Calculated properties

Within LDA, the (010) facet of Ni3PdGeSi [P21/m] (film thickness 5.6 Å) is found to have a work function of 4.90 eV.
The (0001) surface of Lu [P63/mmc] (10.9 Å film) was studied in PBE, where its work function equals 3.35 eV. Experiment gives Lu (hcp, P63/mmc) a work function of 3.3 eV.
Within LDA, the (001) surface of MnS [Fm-3m] (14.9 Å film) (remark: not the ground state) is found to have a work function of 4.41 eV.
The (0001) facet of Cu2Co [P-3m1] (film thickness 6.3 Å) was studied in PBEsol, where its work function equals 4.99 eV.
Within PBE, the (10-10) surface of Ag2Ga [P-62m] (20.3 Å film) is found to have a work function of 4.45 eV.
Within PBEsol, the (101) surface of RuNiSi4 [P4/mmm] (12.7 Å film) is found to have a work function of 5.04 eV.
Within PBEsol, the (001) facet of Zr2HfN3 [Immm] (film thickness 14.4 Å) is found to have a work function of 2.91 eV.
A thin (100)-oriented layer of ordered RuGe0.5Si0.5 (about 10 Å thick, with tin in place of the outermost germanium) was studied in HSEsol (remark: doubtful: this k-mesh is coarse for a metal), where its work function equals 4.47 eV.
The (001) facet of WHfO4 [P21] (film thickness 15.6 Å) was studied in r2SCAN, where its work function equals 2.64 eV.
The (101) surface of KNi2Se2 [I4/mmm] (7.4 Å film) was studied in PBEsol, where its work function equals 3.89 eV.
Within PBE+rVV10L, a 2D sheet of SnTi3S8 [P-3m1] (2-layer stack) is found to have a work function of 6.13 eV.
Within r2SCAN, the (110) facet of Au [Im-3m] (film thickness 4.6 Å) is found to have a work function of 5.37 eV. Measurements on Au (fcc, Fm-3m) find a work function of 5.37 eV ((110) face).
Within PBEsol, the (100) facet of RuO2 [P42/mnm] (film thickness 8.9 Å) is found to have a work function of 5.60 eV. In experiments on RuO2 (tetragonal, P42/mnm), the work function is 5.2 eV.
Within PBEsol, the (110) facet of MoGeSi [I4mm] (film thickness 4.6 Å) is found to have a work function of 4.31 eV.
Within PBE, the (0001) facet of hcp Mg [P63/mmc] (film thickness 10.3 Å) is found to have a work function of 3.81 eV. Experimentally, it has a work function of 3.86 eV (hcp, (0001) face).
A thin (11-20)-oriented layer of MoB2 (about 11 Å thick, with niobium in place of the outermost molybdenum) was studied in r2SCAN, where its work function equals 4.75 eV.